Calculated properties

At the DFT (LDA) level, cubic dimagnesium stannide (in the Mg<sub>2</sub>Pb lattice) (remark: without LO-TO splitting) shows a highest phonon wavenumber at q = 0 (without LO–TO splitting) of 210 1/cm. Experimentally, unstrained Mg2Sn (antifluorite, Fm-3m) has a highest zone-centre phonon of 221 cm⁻¹ (ceramic, 300 K, Raman spectroscopy). At the DFT-PBEsol level, trigonal TiSiC<sub>2</sub> (P3m1) (remark: doubtful) shows an electron effective mass of 0.26 mₑ.